(112̄0) hexagonal TiMoN₂ surface in P6̄m2, no. 187, slab thickness = 7.1 Å by PBE => vacuum work function 3.62 eV
O'3-NaNiO2 in C2/m, (100) surface, 7.5 Å film by PBEsol (remark: doubtful: the cells may differ in a second way, such as a distortion that only some of them made, so their differences needn't come from the stated change) => vacuum work function 5.77 eV
Co2Al in P-3m1, (11-20) surface, 5.9 Å film by PBEsol => vacuum work function 4.90 eV
rhombohedral NaBiAsBr in R3m, no. 160, 2D sheet, 2 layers thick by PBE+D3(BJ) (remark: doubtful) => vacuum work function 3.39 eV
Bi₂S₃, substitutional P on the S site (3-fold site) in a sheet, 4.76% P doping by PBE+D3(BJ) (remark: doubtful) => vacuum work function 6.25 eV
Ti2HfCN2 in P-3m1, (10-10) surface, 10.7 Å film by r²SCAN => vacuum work function 4.09 eV
(001) alpha-Fe surface, slab thickness = 4.2 Å by PBEsol => vacuum work function 3.93 eV; vs experiment: work function 4.4 eV ((001) face, approximate value)
(010) monoclinic In₂SbBi surface in P2₁/m, no. 11, slab thickness = 7.2 Å by PBEsol => vacuum work function 4.08 eV
PdPtSTe in R3m, sheet, 2 layers by optB88-vdW (remark: doubtful) => vacuum work function 5.63 eV
(101̄0) NiAs-type SnCu surface, slab thickness = 7.1 Å by PBEsol => vacuum work function 4.24 eV
B20 NiSi in P213, (001) surface, 4.5 Å film by PBE => vacuum work function 4.74 eV; vs experiment: NiSi (Pnma): work function 4.82 eV
(101̄1) hexagonal Ta₂NbC₃ surface in P6̄2m, no. 189, slab thickness = 7.5 Å by r²SCAN => vacuum work function 4.81 eV
(100) tetragonal ZrTiCoSi₂ surface in I4̄m2, no. 119, slab thickness = 3.8 Å by PBEsol => vacuum work function 3.76 eV
Ti₃SnS₈, substitutional Bi on the Ti site in a sheet, 1 out of 9 by r2SCAN+rVV10 => vacuum work function 6.66 eV
(010) orthorhombic TiMoCo surface in Ima2, no. 46, slab thickness = 11.7 Å by LDA => vacuum work function 3.43 eV
(111) cubic LuIn₃ surface in Pm3̄m, no. 221, slab thickness = 7.8 Å by PBEsol => vacuum work function 4.04 eV
LuNi2Ge2 in I4/mmm, (100) surface, 8.1 Å film by PBE => vacuum work function 4.33 eV
TlPb, (11-20) film, about 10 Å thick ({110} on the underlying cubic axes) by PBE => vacuum work function 3.56 eV
(100) rutile WO₂ surface, slab thickness = 7.5 Å by WC => vacuum work function 6.04 eV; vs experiment: WO2 (P21/c): work function 4.95 eV
trigonal TiS₂ in P3̄m1, no. 164, 2D sheet, 3 layers thick by LDA => vacuum work function 5.97 eV
(110) tetragonal LaPtGe surface in I4₁md, no. 109, slab thickness = 6.1 Å by PBE => vacuum work function 3.52 eV
(010) orthorhombic PtAuSn₈ surface in C222, no. 21, slab thickness = 5.9 Å by PBE => vacuum work function 4.05 eV
Pt in Fm-3m, (111) surface, 11.5 Å film by PBE => vacuum work function 5.65 eV; vs experiment: work function 5.7 eV (single crystal, (111) face, photoemission)
(001) body-centered cubic Nb surface, slab thickness = 16.5 Å by optB86b-vdW => vacuum work function 3.79 eV; vs experiment: work function 4.02 eV (bcc, single crystal, (001) face)
AuCu, (110) film, about 10 Å thick, with Ir for the outermost Au by PBE => vacuum work function 5.25 eV
(112̄0) rhombohedral RuRh surface in R3̄m, no. 166, slab thickness = 6.7 Å by PW91 => vacuum work function 4.42 eV
NbRu2Ti in Fm-3m, (110) surface, 8.7 Å film by r²SCAN => vacuum work function 4.53 eV
Rh, (311)-oriented film, slab thickness of about 11 Å by r²SCAN => vacuum work function 4.86 eV
CoPtAl2 in Pmc21, (010) surface, 20.6 Å film by PBEsol => vacuum work function 4.88 eV
rock-salt HfC in Fm-3m, (001) surface, 9.3 Å film by PBE => vacuum work function 3.93 eV; vs experiment: HfC (Fm-3m): work function 4.63 eV
TaNbN₂, (101̄0)-oriented film, slab thickness of about 10 Å by PBEsol => vacuum work function 4.30 eV
δ-Al3Ni2 in P-3m1, (0001) surface, 4.9 Å film by PW91 => vacuum work function 4.24 eV